Relaxed structures from a DFT study of Pt on Cd's site in CdS (P63mc)

They can include metastable forms and reference structures, such as a clean host or a free molecule. Learned potentials proposed many of the starting structures, and made any amorphous part.

A periodic cell (Cd23PtS24, charge +2), relaxed in r2SCAN+rVV10:
48
Lattice="8.2872 0 -6.7361 -4.1436 7.1769 -6.7361 4.1436 7.1769 6.7361" pbc="T T T"
S 4.135 4.751 -7.568
S 2.037 8.375 -7.611
S 6.158 8.406 -7.646
Cd 6.273 13.078 -6.766
Cd 4.272 2.372 -6.724
Cd 2.065 5.97 -6.715
Cd 6.089 6.068 -6.693
Cd 8.277 9.488 -6.714
Cd 4.101 9.595 -6.715
S 8.259 2.592 -4.476
S -0.026 9.549 -4.27
S 4.152 2.393 -4.185
S -2.057 5.984 -4.159
S 2.01 5.98 -4.167
S 6.147 6.05 -4.182
S 4.134 9.59 -4.196
S 8.319 9.551 -4.166
S 6.253 13.194 -4.243
Cd 6.232 1.212 -3.403
Cd 4.102 4.807 -3.38
Cd 8.248 4.932 -3.388
Cd -2.102 8.404 -3.444
Cd 2.06 8.384 -3.379
Cd 0.031 11.916 -3.379
Cd 4.172 11.993 -3.4
Cd 8.285 11.96 -3.372
Cd 6.207 8.431 -3.329
Cd -0.01 4.771 -3.248
S 8.296 4.808 -0.868
S 4.157 11.961 -0.864
S 1.813 1.1 -0.836
S 4.092 4.736 -0.843
S 2.081 8.332 -0.834
S 6.318 8.36 -0.797
S 10.697 8.407 -0.793
S 0.014 11.863 -0.846
S -0.076 4.669 -0.582
Cd 4.049 2.338 -0.062
Cd 4.19 9.555 -0.059
Pt 0.086 2.424 -0.033
Cd 6.18 5.943 -0.029
Cd 2.065 13.004 0.04
Cd 2.112 5.988 0.076
S 6.217 5.955 2.508
S 4.182 9.629 2.502
S 2.11 6.004 2.595
Cd 6.199 8.337 3.268
Cd 2.153 8.413 3.312

A periodic cell (Cd23PtS24, charge +2, atomic moments summing to 1.5 μB), relaxed in r2SCAN+rVV10:
48
Lattice="8.2872 0 -6.7361 -4.1436 7.1769 -6.7361 4.1436 7.1769 6.7361" pbc="T T T"
S 4.091 4.778 -7.574
S 2.056 8.393 -7.599
S 6.189 8.365 -7.589
Cd 4.156 2.413 -6.715
Pt 8.264 2.374 -6.721
Cd 2.034 5.993 -6.712
Cd 6.116 5.993 -6.725
Cd 8.282 9.541 -6.742
Cd 4.131 9.599 -6.72
S 8.388 2.442 -4.402
S 4.155 2.382 -4.18
S -2.061 5.971 -4.154
S 2.041 5.975 -4.167
S 6.201 5.982 -4.209
S 0.037 9.57 -4.216
S 4.16 9.594 -4.196
S 8.293 9.577 -4.205
S 6.241 13.206 -4.247
Cd 6.252 1.218 -3.395
Cd -0.004 4.737 -3.354
Cd 4.133 4.791 -3.385
Cd 8.284 4.844 -3.376
Cd -2.001 8.368 -3.375
Cd 2.11 8.375 -3.36
Cd 6.225 8.381 -3.381
Cd 0.037 11.954 -3.379
Cd 4.168 11.999 -3.393
Cd 8.268 11.967 -3.376
S 8.295 4.821 -0.852
S 10.553 8.513 -0.872
S 4.125 11.974 -0.852
S 4.106 4.755 -0.846
S 2.061 8.312 -0.826
S 6.27 8.35 -0.845
S -0.002 11.94 -0.846
S 1.852 1.221 -0.72
S -0.094 4.56 -0.725
Cd 4.166 9.55 -0.073
Cd 4.119 2.386 0.004
Cd 2.059 5.931 0.025
Cd 6.181 5.963 0
Cd 10.399 5.994 -0.036
Cd 2.053 13.069 0.058
S 2.093 5.977 2.55
S 6.227 5.999 2.537
S 4.177 9.573 2.482
Cd 2.102 8.399 3.253
Cd 6.198 8.375 3.372

A periodic cell (Cd23PtS24, charge +4), relaxed in r2SCAN+rVV10:
48
Lattice="8.2872 0 -6.7361 -4.1436 7.1769 -6.7361 4.1436 7.1769 6.7361" pbc="T T T"
Cd 2.011 8.324 -10.114
S 4.115 4.77 -7.599
S 2.065 8.388 -7.606
S 6.218 8.367 -7.615
Cd 6.127 5.994 -6.776
Cd 4.083 2.439 -6.685
Pt 8.247 2.387 -6.74
Cd 2.056 5.992 -6.738
Cd 4.148 9.575 -6.731
Cd 6.219 13.095 -6.744
S 8.289 2.336 -4.473
S 6.225 5.97 -4.272
S 4.133 2.403 -4.169
S -2.077 5.972 -4.168
S 2.064 5.982 -4.201
S 0.02 9.581 -4.231
S 4.157 9.574 -4.214
S 8.298 9.556 -4.203
S 6.217 13.162 -4.24
Cd 0.016 4.743 -3.483
Cd 4.156 4.82 -3.404
Cd 8.281 4.858 -3.393
Cd -1.984 8.355 -3.388
Cd 2.096 8.375 -3.394
Cd 6.224 8.367 -3.406
Cd 8.258 11.944 -3.394
Cd 0.042 11.952 -3.372
Cd 4.142 11.96 -3.386
S 4.156 4.803 -0.875
S 8.278 4.789 -0.884
S 2.055 8.334 -0.862
S 6.255 8.352 -0.87
S 4.12 12.001 -0.851
S 0.037 4.488 -0.817
S 10.528 8.508 -0.773
S -0.003 11.964 -0.845
S 1.848 1.381 -0.724
Cd 4.152 9.563 -0.113
Cd 4.206 2.472 0.004
Cd 2.151 5.994 0.029
Cd 6.218 5.99 0.023
Cd 0.017 9.557 -0.004
Cd 2.044 13.086 0.051
S 2.097 5.963 2.545
S 4.135 9.557 2.455
S 6.226 6.007 2.555
Cd 2.091 8.382 3.277
Cd 6.171 8.399 3.311

A periodic cell (Cd23PtS24), relaxed in r2SCAN+rVV10 with forces of up to 0.12 eV/Å left:
48
Lattice="8.2872 0 -6.7361 -4.1436 7.1769 -6.7361 4.1436 7.1769 6.7361" pbc="T T T"
Cd 4.135 4.828 -10.104
S 4.046 4.793 -7.559
S 2.028 8.406 -7.645
S 6.167 8.371 -7.581
Cd 4.245 2.387 -6.756
Cd 2.001 6.023 -6.698
Cd 6.101 6.006 -6.716
Cd 4.096 9.607 -6.748
Pt 8.05 2.274 -6.488
S 8.583 2.566 -4.259
S 6.283 13.281 -4.289
S 4.178 2.34 -4.194
S -2.021 5.935 -4.163
S 6.162 5.985 -4.171
S 0.107 9.561 -4.24
S 4.17 9.613 -4.204
S 8.285 9.616 -4.245
S 1.995 5.962 -4.143
Cd 6.42 1.344 -3.473
Cd 4.091 4.744 -3.385
Cd -1.921 8.335 -3.378
Cd 6.239 8.39 -3.386
Cd 4.214 12.052 -3.448
Cd 8.297 4.918 -3.328
Cd 2.142 8.363 -3.327
Cd 2.084 1.184 -3.204
Cd -0.028 4.7 -3.186
S 10.52 8.516 -1.064
S 6.298 8.348 -0.853
S -0.004 11.923 -0.872
S 4.149 11.934 -0.899
S 4.059 4.709 -0.833
S 8.3 4.859 -0.796
S 2.07 8.26 -0.786
S 1.786 1.121 -0.651
S -0.24 4.524 -0.63
Cd 10.431 6.112 -0.107
Cd 4.193 9.528 -0.084
Cd 3.98 2.279 -0.044
Cd 1.91 5.805 -0.018
Cd 6.13 5.957 -0.012
Cd -0.012 9.538 -0.048
Cd 2.088 13.054 0.022
S 2.106 6.007 2.508
S 6.231 6.021 2.529
S 4.284 9.605 2.456
Cd 2.151 8.452 3.111
Cd 4.176 4.781 3.325

A periodic cell (Cd23PtS24, atomic moments summing to 1.5 μB), relaxed in r2SCAN+rVV10 with forces of up to 0.12 eV/Å left:
48
Lattice="8.2872 0 -6.7361 -4.1436 7.1769 -6.7361 4.1436 7.1769 6.7361" pbc="T T T"
Cd 4.167 4.816 -10.11
S 4.125 4.771 -7.566
S 2.017 8.379 -7.575
S 6.203 8.309 -7.543
Cd 6.253 5.887 -6.747
Cd -2.11 6.041 -6.741
Cd 2.049 5.972 -6.732
Cd 4.122 9.549 -6.744
Pt 8.1 2.263 -6.519
S 4.163 2.37 -4.21
S 8.401 2.49 -4.172
S -2.029 5.991 -4.191
S 2.057 5.965 -4.185
S 6.228 5.987 -4.206
S 0.031 9.579 -4.219
S 4.157 9.597 -4.2
S 8.294 9.605 -4.232
S 6.259 13.218 -4.226
Cd 6.296 1.26 -3.385
Cd 4.156 4.774 -3.398
Cd 2.097 8.369 -3.381
Cd 6.238 8.388 -3.399
Cd 4.18 12.011 -3.405
Cd 2.054 1.232 -3.318
Cd 0.004 4.734 -3.31
Cd 8.316 4.867 -3.311
Cd -2.013 8.377 -3.34
S 10.457 8.413 -0.967
S 4.132 4.764 -0.853
S 6.244 8.377 -0.858
S 4.099 12 -0.861
S 1.822 1.304 -0.768
S -0.025 4.494 -0.759
S 8.291 4.802 -0.783
S 2.053 8.3 -0.84
S 0.001 11.949 -0.846
Cd 4.135 9.573 -0.089
Cd 4.035 2.368 -0.021
Cd 2.004 5.875 -0.034
Cd 6.182 5.99 0.001
Cd 10.387 6.031 -0.035
Cd -0.006 9.549 -0.033
Cd 8.353 9.536 -0.026
S 4.18 9.588 2.445
S 2.096 5.984 2.501
S 6.23 6.023 2.541
Cd 2.105 8.398 3.238
Cd 4.169 4.796 3.35

A periodic cell (Cd23PtS24, charge -2), relaxed in r2SCAN+rVV10 with forces of up to 0.12 eV/Å left:
48
Lattice="8.2872 0 -6.7361 -4.1436 7.1769 -6.7361 4.1436 7.1769 6.7361" pbc="T T T"
Cd 4.201 4.785 -10.067
S 2.023 8.394 -7.757
S 4.145 4.811 -7.531
S 6.242 8.309 -7.532
Cd 4.099 9.54 -6.881
Cd 6.35 5.862 -6.758
Cd 2.043 6.048 -6.822
Cd -2.122 6.112 -6.76
Cd 4.164 2.416 -6.666
Cd 6.338 13.237 -6.637
Pt 7.538 1.841 -6.028
S 2.096 5.979 -4.26
S 4.172 9.543 -4.294
S 0.102 9.556 -4.278
S -2.008 5.937 -4.205
S 6.248 5.986 -4.195
S 8.34 9.575 -4.217
S 4.02 2.382 -4.137
S 8.544 2.484 -4.073
S 6.2 13.037 -4.112
Cd 6.28 1.235 -3.703
Cd 4.169 4.781 -3.377
Cd -1.927 8.321 -3.353
Cd 2.132 8.353 -3.394
Cd 6.253 8.392 -3.403
Cd 4.087 11.907 -3.371
Cd 0.063 4.793 -3.25
Cd 8.361 4.856 -3.345
Cd 2.011 1.179 -3.16
S 2.089 8.333 -0.854
S 10.236 8.336 -0.919
S 6.217 8.392 -0.865
S 0.02 11.932 -0.87
S 0.027 4.553 -0.779
S 4.167 4.773 -0.832
S 8.359 4.816 -0.788
S 4.087 11.983 -0.831
S 1.789 1.321 -0.688
Cd 4.026 2.295 -0.13
Cd 1.996 5.884 -0.066
Cd 6.244 5.986 -0.028
Cd 0.018 9.55 -0.02
Cd 4.145 9.576 -0.032
S 2.133 6.046 2.483
S 6.215 6.013 2.525
S 4.218 9.621 2.48
Cd 4.148 4.761 3.315
Cd 2.188 8.433 3.333

A periodic cell (Cd23PtS24, charge -1, atomic moments summing to 0.7 μB), relaxed in r2SCAN+rVV10:
48
Lattice="8.2872 0 -6.7361 -4.1436 7.1769 -6.7361 4.1436 7.1769 6.7361" pbc="T T T"
Cd 4.183 4.793 -10.084
S 1.965 8.387 -7.688
S 4.134 4.774 -7.546
S 6.198 8.334 -7.492
Cd 6.306 5.887 -6.768
Cd 2.051 6.014 -6.789
Cd 4.052 9.535 -6.812
Cd -2.136 6.053 -6.748
Cd 6.255 13.15 -6.74
Pt 7.914 1.854 -6.186
S 4.165 9.585 -4.251
S 4.134 2.338 -4.178
S -2.023 5.952 -4.201
S 2.098 5.976 -4.239
S 6.227 5.978 -4.205
S 0.064 9.549 -4.246
S 8.328 9.575 -4.199
S 6.234 13.126 -4.194
S 8.539 2.478 -4.07
Cd 6.365 1.24 -3.577
Cd 4.163 4.753 -3.389
Cd 8.349 4.895 -3.356
Cd 2.129 8.358 -3.386
Cd 6.236 8.382 -3.409
Cd 4.134 11.976 -3.392
Cd -1.923 8.298 -3.282
Cd 2.015 1.224 -3.21
Cd 0.047 4.809 -3.249
S 10.399 8.33 -0.911
S 6.234 8.375 -0.865
S 0.003 11.907 -0.867
S 4.089 12.003 -0.851
S -0.009 4.58 -0.775
S 4.121 4.758 -0.842
S 8.277 4.792 -0.811
S 2.091 8.343 -0.848
S 1.7 1.292 -0.674
Cd 3.966 2.326 -0.063
Cd 1.968 5.905 -0.069
Cd 4.157 9.589 -0.052
Cd 6.18 5.981 -0.005
Cd 0.014 9.53 -0.001
Cd 8.343 9.534 -0.001
S 2.132 6.036 2.485
S 6.215 6.035 2.545
S 4.215 9.642 2.469
Cd 4.157 4.767 3.325
Cd 2.18 8.43 3.308

A periodic cell (Cd23PtS24, charge +1, atomic moments summing to 0.8 μB), relaxed in r2SCAN+rVV10 with forces of up to 0.12 eV/Å left:
48
Lattice="8.2872 0 -6.7361 -4.1436 7.1769 -6.7361 4.1436 7.1769 6.7361" pbc="T T T"
S 2.055 8.387 -7.651
S 4.049 4.766 -7.567
S 6.147 8.413 -7.643
Cd -0.065 9.493 -6.772
Cd 4.231 2.394 -6.717
Cd 2.007 6.001 -6.711
Cd 6.002 6.085 -6.698
Cd 8.256 9.507 -6.738
Cd 4.101 9.626 -6.737
S 8.398 2.479 -4.516
S 6.235 13.204 -4.274
S 4.147 2.368 -4.17
S 2.004 5.972 -4.161
S 6.157 5.997 -4.177
S 0.028 9.546 -4.242
S 4.148 9.581 -4.207
S 8.294 9.557 -4.194
S -2.074 5.945 -4.137
Cd 6.308 1.245 -3.472
Cd 4.094 4.778 -3.368
Cd 8.265 4.817 -3.429
Cd -2.059 8.378 -3.446
Cd 0.021 11.928 -3.391
Cd 4.17 11.992 -3.409
Cd 8.246 11.956 -3.37
Cd 2.093 8.372 -3.346
Cd 6.212 8.39 -3.344
Cd -0.026 4.753 -3.249
S 8.304 4.838 -0.886
S -0.024 11.892 -0.855
S 4.153 11.908 -0.868
S 4.06 4.726 -0.824
S 2.067 8.306 -0.804
S 6.302 8.345 -0.811
S 10.639 8.552 -0.832
S 1.907 1.008 -0.708
S -0.23 4.721 -0.645
Pt 0.186 2.486 -0.161
Cd 10.411 6.047 -0.08
Cd 2.003 5.919 0.049
Cd 6.167 5.931 -0.032
Cd 4.187 9.514 -0.021
Cd 2.068 12.933 0.077
S 6.216 5.972 2.514
S 4.2 9.591 2.53
S 2.089 6.002 2.577
Cd 2.118 8.417 3.324
Cd 6.208 8.33 3.408

A periodic cell (Cd23PtS24, charge +1, atomic moments summing to 2.3 μB), relaxed in r2SCAN+rVV10 with forces of up to 0.17 eV/Å left:
48
Lattice="8.2872 0 -6.7361 -4.1436 7.1769 -6.7361 4.1436 7.1769 6.7361" pbc="T T T"
S 4.122 4.772 -7.577
S 6.208 8.349 -7.596
S 2.056 8.383 -7.593
Cd 6.196 5.947 -6.759
Cd 4.144 2.398 -6.71
Pt 8.265 2.38 -6.73
Cd 2.054 5.984 -6.736
Cd 8.284 9.548 -6.738
Cd 4.143 9.566 -6.732
S 8.296 2.389 -4.376
S 4.142 2.391 -4.175
S -2.059 5.978 -4.177
S 2.063 5.986 -4.195
S 6.219 5.98 -4.228
S 0.013 9.575 -4.219
S 4.158 9.581 -4.202
S 8.307 9.561 -4.196
S 6.226 13.165 -4.226
Cd 2.052 1.211 -3.359
Cd 6.226 1.192 -3.391
Cd 0.015 4.763 -3.368
Cd 4.146 4.8 -3.385
Cd 8.286 4.795 -3.401
Cd -2.049 8.379 -3.395
Cd 2.09 8.382 -3.372
Cd 6.23 8.373 -3.38
Cd 0.022 11.958 -3.376
Cd 4.154 11.977 -3.377
Cd 8.283 11.957 -3.38
S 8.289 4.786 -0.862
S 1.91 1.287 -0.763
S 0.003 4.598 -0.779
S 4.139 4.787 -0.847
S 2.061 8.334 -0.836
S 6.239 8.368 -0.841
S 10.482 8.455 -0.78
S -0.004 11.949 -0.837
S 4.113 11.987 -0.837
Cd 4.129 2.407 -0.013
Cd 2.074 5.951 0.021
Cd 6.211 5.978 0.001
Cd 10.366 5.978 -0.021
Cd 4.142 9.569 -0.043
Cd 2.037 13.157 0.022
S 6.223 6.003 2.544
S 4.152 9.575 2.502
S 2.083 5.989 2.555
Cd 2.105 8.395 3.363

A periodic cell (Cd23PtS24, charge +3, atomic moments summing to 0.7 μB), relaxed in r2SCAN+rVV10:
48
Lattice="8.2872 0 -6.7361 -4.1436 7.1769 -6.7361 4.1436 7.1769 6.7361" pbc="T T T"
S 4.123 4.771 -7.593
S 2.055 8.384 -7.617
S 6.19 8.387 -7.632
Cd 6.245 13.1 -6.772
Cd 4.152 2.42 -6.715
Cd 2.055 5.984 -6.733
Cd 6.126 6.021 -6.75
Cd 4.128 9.593 -6.728
S 8.298 2.459 -4.472
S 0.009 9.563 -4.256
S 6.23 13.182 -4.257
S 4.144 2.399 -4.187
S -2.066 5.968 -4.171
S 2.042 5.982 -4.191
S 6.194 6.004 -4.239
S 4.149 9.582 -4.212
S 8.303 9.559 -4.196
Cd 6.192 1.181 -3.399
Cd 0.01 4.748 -3.387
Cd 4.136 4.815 -3.4
Cd 8.266 4.873 -3.404
Cd -2.021 8.366 -3.416
Cd 2.088 8.377 -3.386
Cd 6.217 8.391 -3.378
Cd 0.035 11.933 -3.387
Cd 4.16 11.974 -3.393
Cd 8.264 11.957 -3.393
S 4.122 4.773 -0.867
S 8.286 4.802 -0.886
S 0.008 11.927 -0.856
S 4.136 11.979 -0.857
S 1.832 1.244 -0.774
S 2.067 8.335 -0.849
S 6.274 8.353 -0.847
S 10.585 8.469 -0.798
S -0.025 4.58 -0.709
Cd 4.169 9.556 -0.08
Pt -0.007 2.399 -0.018
Cd 4.135 2.409 -0.035
Cd 2.122 5.988 0.039
Cd 6.198 5.966 -0.008
Cd 0.002 9.536 -0.005
Cd 2.059 13.069 0.033
S 6.225 5.978 2.527
S 4.166 9.576 2.479
S 2.1 5.981 2.558
Cd 2.113 8.397 3.274
Cd 6.197 8.361 3.303

A periodic cell (Cd23PtS24, atomic moments summing to 1.5 μB), relaxed in r2SCAN+rVV10 with forces of up to 0.13 eV/Å left:
48
Lattice="8.2872 0 -6.7361 -4.1436 7.1769 -6.7361 4.1436 7.1769 6.7361" pbc="T T T"
Cd 6.147 8.377 -10.2
S 4.067 4.75 -7.58
S 2.042 8.364 -7.639
S 6.145 8.395 -7.647
Cd 4.092 9.589 -6.751
Cd 4.203 2.363 -6.732
Cd 2.013 5.976 -6.747
Cd 6.074 6.033 -6.742
Cd 8.244 9.506 -6.743
S 8.278 2.404 -4.478
S 4.113 2.36 -4.187
S -2.099 5.942 -4.179
S 2.009 5.958 -4.2
S 6.157 5.973 -4.204
S -0.021 9.532 -4.246
S 4.121 9.548 -4.215
S 8.287 9.525 -4.196
S 6.194 13.146 -4.248
Cd 6.255 1.205 -3.462
Cd 8.244 4.739 -3.446
Cd 4.091 4.764 -3.379
Cd 2.047 8.352 -3.37
Cd 6.197 8.359 -3.359
Cd -0.025 11.916 -3.392
Cd 8.242 11.929 -3.385
Cd 4.128 11.951 -3.398
Cd -0.039 4.756 -3.293
Cd 10.381 8.38 -3.314
S 8.275 4.799 -0.892
S -0.046 11.893 -0.852
S 4.127 11.899 -0.86
S 1.968 1.053 -0.787
S 4.064 4.737 -0.835
S 2.048 8.319 -0.829
S 6.251 8.34 -0.822
S 10.552 8.482 -0.757
S -0.154 4.759 -0.737
Pt 0.165 2.475 -0.167
Cd 4.067 2.317 -0.055
Cd 10.361 6.023 -0.061
Cd 1.99 5.928 0.027
Cd 6.163 5.926 -0.036
Cd 4.147 9.509 -0.008
Cd 2.043 13.015 0.022
S 6.185 5.947 2.509
S 4.147 9.563 2.532
S 2.049 5.987 2.567
Cd 6.188 8.323 3.389

A periodic cell (Cd23PtS24, charge -1, atomic moments summing to 0.8 μB), relaxed in r2SCAN+rVV10 with forces of up to 0.14 eV/Å left:
48
Lattice="8.2872 0 -6.7361 -4.1436 7.1769 -6.7361 4.1436 7.1769 6.7361" pbc="T T T"
Cd 6.099 8.415 -10.223
Cd 4.189 4.797 -10.116
Cd 1.994 8.334 -10.004
S 4.182 4.798 -7.574
S 6.216 8.4 -7.636
S 2.027 8.395 -7.479
Cd 4.382 2.387 -6.766
Cd 6.328 5.982 -6.824
Cd 4.16 9.602 -6.778
Cd -2.11 6.011 -6.73
Cd 2.085 5.956 -6.744
S 6.21 6.064 -4.25
S 4.156 2.417 -4.225
S -2.016 5.982 -4.194
S 2.09 5.997 -4.208
S -0.041 9.588 -4.229
S 4.161 9.596 -4.224
S 8.376 9.561 -4.182
S 6.235 13.156 -4.197
S 8.107 2.473 -4.11
Cd 4.18 4.816 -3.391
Cd 8.298 4.894 -3.416
Cd 2.058 8.402 -3.423
Cd 6.253 8.431 -3.367
Cd 4.143 11.99 -3.389
Cd 0.045 4.833 -3.221
S 2.031 1.155 -0.982
S 8.348 4.845 -0.853
S 2.115 8.388 -0.877
S 4.134 11.99 -0.857
S 4.142 4.823 -0.848
S 6.347 8.422 -0.824
S 0.004 11.924 -0.844
S 0.025 4.636 -0.747
S 10.739 8.489 -0.694
Cd 6.236 5.996 -0.053
Cd 4.202 9.584 -0.066
Cd 4.016 2.415 -0.042
Cd 1.993 5.978 -0.045
Cd 10.429 6.078 -0.014
Cd 0.02 9.529 -0.003
Pt 0.376 1.839 0.486
S 6.214 5.991 2.487
S 2.105 6.076 2.528
S 4.147 9.673 2.457
Cd 6.179 8.42 3.237
Cd 4.136 4.805 3.35
Cd 2.203 8.437 3.503

A periodic cell (Cd23PtS24, charge -1, atomic moments summing to 0.8 μB), relaxed in r2SCAN+rVV10 with forces of up to 0.29 eV/Å left:
48
Lattice="8.2872 0 -6.7361 -4.1436 7.1769 -6.7361 4.1436 7.1769 6.7361" pbc="T T T"
Cd 4.162 4.838 -10.111
S 2.085 8.36 -7.665
S 4.095 4.803 -7.572
S 6.237 8.289 -7.575
Cd 6.252 5.863 -6.751
Cd -2.04 6.067 -6.784
Cd -0.059 9.452 -6.842
Cd 4.141 9.537 -6.801
Cd 4.167 2.406 -6.723
Cd 2.013 5.999 -6.735
Pt 7.626 2.357 -6.225
S 0.107 9.576 -4.263
S 4.112 2.382 -4.19
S -1.997 5.956 -4.205
S 2.03 5.962 -4.18
S 6.21 6.008 -4.203
S 4.175 9.593 -4.24
S 8.318 9.621 -4.245
S 6.26 13.24 -4.24
S 8.493 2.575 -4.093
Cd 6.344 1.354 -3.533
Cd 4.138 4.778 -3.389
Cd -1.945 8.364 -3.404
Cd 2.138 8.368 -3.36
Cd 6.259 8.413 -3.413
Cd 4.188 12.016 -3.446
Cd 8.305 4.942 -3.282
Cd 2.111 1.172 -3.205
Cd 0.001 4.685 -3.242
S 10.327 8.438 -0.968
S 6.221 8.381 -0.879
S 4.123 11.93 -0.893
S 0.026 11.957 -0.86
S 4.132 4.747 -0.845
S 8.3 4.815 -0.751
S 2.039 8.238 -0.821
S 1.917 1.273 -0.743
S -0.086 4.412 -0.704
Cd 10.414 6.072 -0.061
Cd 4.116 9.526 -0.068
Cd 1.956 5.779 -0.021
Cd 6.166 5.998 -0.019
Cd -0.001 9.559 -0.047
S 2.1 6.021 2.509
S 6.224 6.009 2.516
S 4.252 9.561 2.452
Cd 4.16 4.777 3.328
Cd 2.156 8.448 3.258

A periodic cell (Cd23PtS24, charge -2), relaxed in r2SCAN+rVV10 with forces of up to 0.10 eV/Å left:
48
Lattice="8.2872 0 -6.7361 -4.1436 7.1769 -6.7361 4.1436 7.1769 6.7361" pbc="T T T"
S 4.066 4.736 -7.625
S 2.006 8.346 -7.635
S 6.187 8.336 -7.511
Cd 4.086 9.599 -6.851
Cd 2.008 5.951 -6.812
Cd -2.152 6.109 -6.821
Cd 6.128 5.89 -6.687
Pt 8.414 3.405 -6.092
S -2.04 5.931 -4.27
S 2.079 5.952 -4.274
S 4.11 9.558 -4.271
S 6.18 13.097 -4.289
S 4.111 2.37 -4.232
S 6.128 6.038 -4.156
S 0.06 9.537 -4.22
S 8.335 9.554 -4.199
S 8.382 2.198 -4.136
Cd 8.307 4.744 -3.686
Cd 6.212 1.165 -3.482
Cd 0.022 4.666 -3.51
Cd 6.212 8.433 -3.393
Cd 0.03 11.928 -3.358
Cd 4.126 11.937 -3.393
Cd 8.289 11.978 -3.436
Cd 2.092 1.154 -3.254
Cd 4.114 4.742 -3.348
Cd -1.958 8.29 -3.316
Cd 2.095 8.31 -3.332
Cd 10.409 8.458 -3.155
S 8.258 4.782 -1.012
S -0.124 4.931 -1.034
S 6.197 8.38 -0.856
S 4.049 11.927 -0.854
S 1.827 1.311 -0.785
S 4.137 4.726 -0.814
S 2.058 8.171 -0.808
S -0.022 11.89 -0.817
S 10.526 8.465 -0.679
Cd 3.998 2.281 -0.053
Cd 6.228 5.957 -0.075
Cd 10.3 6.038 -0.149
Cd 4.06 9.501 -0.057
Cd 8.357 9.493 -0.057
Cd 0.041 9.48 -0.013
Cd 1.973 5.651 0.17
S 6.223 5.973 2.483
S 4.178 9.471 2.459
S 2.167 6.099 2.662

A periodic cell (Cd23PtS24, charge -2), relaxed in r2SCAN+rVV10 with forces of up to 0.11 eV/Å left:
48
Lattice="8.2872 0 -6.7361 -4.1436 7.1769 -6.7361 4.1436 7.1769 6.7361" pbc="T T T"
S 4.116 4.731 -7.66
S 2.012 8.351 -7.632
S 6.204 8.268 -7.549
Cd 4.131 9.58 -6.906
Cd 2.065 5.952 -6.838
Cd 6.218 5.797 -6.69
Pt 8.354 3.387 -6.091
S 4.111 2.364 -4.268
S -2.017 5.916 -4.31
S 2.098 5.946 -4.299
S 4.127 9.561 -4.322
S 6.202 13.096 -4.319
S 6.144 6.045 -4.168
S 0.039 9.534 -4.245
S 8.341 9.55 -4.247
S 8.341 2.188 -4.138
Cd 8.326 4.744 -3.711
Cd 6.185 1.147 -3.469
Cd 0.039 4.662 -3.53
Cd 8.312 11.971 -3.474
Cd 4.138 4.734 -3.38
Cd -1.985 8.276 -3.36
Cd 2.101 8.321 -3.411
Cd 6.22 8.441 -3.423
Cd 0.037 11.929 -3.398
Cd 4.146 11.934 -3.439
Cd 2.093 1.149 -3.295
Cd 10.41 8.441 -3.208
S 8.315 4.777 -1.04
S -0.006 4.913 -1.047
S 2.083 8.248 -0.878
S 6.233 8.364 -0.886
S 0.002 11.888 -0.86
S 4.11 11.925 -0.898
S 1.851 1.271 -0.826
S 4.168 4.72 -0.845
S 10.563 8.479 -0.733
Cd 10.345 6.059 -0.176
Cd 3.989 2.284 -0.073
Cd 6.273 5.935 -0.113
Cd 0.014 9.477 -0.063
Cd 4.114 9.513 -0.089
Cd 8.39 9.486 -0.093
Cd 2.044 13.248 -0.131
Cd 2.051 5.79 0.078
S 6.239 5.964 2.444
S 4.184 9.47 2.424
S 2.18 6.092 2.589

A periodic cell (Cd23PtS24, charge -1, atomic moments summing to 0.7 μB), relaxed in r2SCAN+rVV10:
48
Lattice="8.2872 0 -6.7361 -4.1436 7.1769 -6.7361 4.1436 7.1769 6.7361" pbc="T T T"
Cd 4.17 4.839 -10.115
S 2.081 8.365 -7.676
S 4.097 4.805 -7.575
S 6.236 8.294 -7.588
Cd 6.258 5.867 -6.751
Cd -2.056 6.059 -6.78
Cd 4.147 9.535 -6.807
Cd 4.176 2.408 -6.725
Cd 2.018 5.998 -6.742
Pt 7.613 2.319 -6.221
S 0.099 9.578 -4.257
S 4.113 2.383 -4.186
S -1.993 5.949 -4.202
S 2.023 5.963 -4.183
S 6.209 6.013 -4.2
S 4.176 9.593 -4.244
S 8.32 9.622 -4.248
S 6.263 13.232 -4.238
S 8.487 2.578 -4.108
Cd 6.342 1.345 -3.545
Cd 4.136 4.785 -3.391
Cd -1.951 8.353 -3.413
Cd 2.131 8.367 -3.367
Cd 6.259 8.415 -3.408
Cd 4.187 12.011 -3.435
Cd 8.302 4.942 -3.276
Cd 2.096 1.178 -3.203
Cd 0.001 4.685 -3.224
S 10.333 8.436 -0.971
S 6.23 8.378 -0.874
S 0.021 11.948 -0.862
S 4.119 11.941 -0.888
S 4.128 4.755 -0.846
S 2.045 8.24 -0.829
S 1.915 1.264 -0.728
S -0.096 4.396 -0.687
S 8.311 4.819 -0.747
Cd 4.089 2.296 -0.096
Cd 10.429 6.075 -0.051
Cd 4.119 9.532 -0.086
Cd 1.945 5.776 -0.023
Cd 6.176 5.996 -0.01
Cd 0.001 9.553 -0.049
S 4.255 9.574 2.443
S 2.101 6.028 2.512
S 6.227 6.012 2.526
Cd 2.167 8.454 3.246
Cd 4.158 4.784 3.331
